DFT results

monoclinic V2Ti2C3 (C2/c) by DFT (r2SCAN) → bulk elastic modulus 213 GPa
defect chalcopyrite In2ZnSe4 by DFT (r2SCAN) → bulk elastic modulus 35 GPa
rhombohedral Gd3EuS4 (R-3m) by DFT (r2SCAN) → bulk elastic modulus 83 GPa
orthorhombic RbGe3As3 (Pnma) by r2SCAN+rVV10 → bulk elastic modulus 24 GPa
bcc Cr by DFT (r2SCAN) → bulk elastic modulus 108 GPa [observed: bulk modulus = 152.3 GPa (bcc, 298 K, derived from single-crystal elastic constants)]
1T-TiTe2 (P-3m1) by r2SCAN+D4 → bulk elastic modulus 28 GPa [observed: bulk modulus = 28.6 GPa (1T, CdI2-type trigonal, powder, high-pressure synchrotron XRD)]
Mg4NiIn (Immm) by DFT (r2SCAN) → bulk elastic modulus 49 GPa
rhombohedral ScCe6O12 (R-3) by DFT (r2SCAN) → bulk elastic modulus 155 GPa